First-principles data

At the MACE-MPA-0 (machine-learned potential) level, Ir3CoMn4 in I4/mmm, no. 139 shows an elastic constant C44 of 160.9 GPa, a Poisson's ratio (Hill average) of 0.310, a longitudinal speed of sound in a polycrystal of 5.193 km/s, a transverse speed of sound in a polycrystal of 2.724 km/s and an elastic Debye temperature of 380.3 K.
According to PBE, PtCo3LaC in P6/mmm, no. 191 has a net moment of 0.00 μB per atom.
At the PBEsol level, w-InN shows a volume of 15.5 Å³ per atom. In experiments on it, the volume is 15.39 Å³/atom (diffraction).
At the PET-OMat-S (machine-learned potential) level, Hg4MgS2Se3 in R3m, no. 160 shows an elastic constant C44 of 13.35 GPa, a Poisson's ratio (Hill average) of 0.344, a longitudinal speed of sound in a polycrystal of 3.138 km/s, a transverse speed of sound in a polycrystal of 1.532 km/s and an elastic Debye temperature of 167.9 K.